DFT results

[PBEsol] Cu6Si in P4/mmm: D(E) averaged from about 0.2 eV below to about 0.2 eV above EF = 0.294 states/eV per atom, Hill-averaged shear modulus GH = 28.82 GPa, Hill Young's modulus EH = 81.20 GPa, elastic stiffness constant C11 = 238.8 GPa, elastic stiffness constant C12 = 55.04 GPa, elastic stiffness constant C13 = 144.6 GPa
[r2SCAN] AuAg5La4 in Amm2: B0 = 54 GPa
[HSE06] Bi5Ir5Ta4 in I-4, on the lattice of Ta4Ir5Sb5: calculated direct gap Eg,dir = 1.899 eV
[PBEsol] InFe2Hf in P4/mmm (remark: without LO-TO splitting): highest optical phonon frequency at Γ = 262 cm^-1
[DD-RSH-CAM+SOC] germania (GeO2) in C2/m, +1% uniaxial strain along [001]: calculated energy gap = 9.42 eV; vs measured: unstrained GeO2 (rutile, P42/mnm): band gap 4.68 eV (10 K, optical absorption)
[TPSS] InHf4C2Sb in P-6m2, at 2.5 GPa: calculated energy gap = 0.00 eV
[r2SCAN] BiPbAu6 in Pmm2: B0 = 92 GPa
[EAM (force field)] NiAl8MoTa2 in P3m1: B0 = 108 GPa